Computed values

According to RPA on RPBE's orbitals, for r2SCAN's lowest face, OsIrAl2 (Fm-3m) has a surface energy by the RPA of 2.81 J/m².

At the optB86b-vdW level, rock-salt PbSe (Fm-3m) shows a volume of 29.1 Å³/atom. Experimentally, PbSe (Fm-3m) has a volume of 28.45 Å³/atom (120 K, diffraction).

At the r²SCAN level, Hf2VAl3 (R-3m) shows a volume of 17.3 Å³/atom.

At the r²SCAN level, the (1 0 1) LaBiSe surface (#129) shows a surface energy of 0.54 J/m2.

According to r2SCAN+rVV10, Ho<sub>2</sub>V<sub>2</sub>O<sub>7</sub> (#227) has a formation energy of -3.34 eV/atom.

According to r²SCAN, HgCd<sub>4</sub>S<sub>5</sub> (#186) (nonmagnetic calculation) has a density of 5.27 g/cm³ and a cohesive energy of 2.64 eV/atom. Experimentally, HgCd4S5 (phase not stated) has a density of 5.492 g/cm³ (orthorhombic, calculated from X-ray cell).

At the HSE level, Ag<sub>2</sub>GeTeS<sub>2</sub> (#44) shows a computed band gap of 0.97 eV.

According to r2SCAN+rVV10, ZnIn<sub>2</sub>TeS<sub>3</sub> (#6) has a magnetic moment of 0.00 μB/atom.

At the r²SCAN level, SmPd2Al3 (P6/mmm) shows a shear modulus of 68 GPa and a Young's modulus of 172 GPa.

At the r²SCAN level, Gd2Zn6Ge3 (P-62m) shows a bulk modulus of 88 GPa.

According to r2SCAN+rVV10, Sm<sub>2</sub>TlTe (#63) has a volume of 29.8 Å³/atom.

At the r²SCAN level, HfCo3Si2 (C2/m) shows a largest atomic moment of 0.90 μB, a magnetisation of 0.00 T, a size of the spin polarisation at Fermi level of 0.00 % and a lead of parallel spins over the best other order of -7 meV per magnetic atom.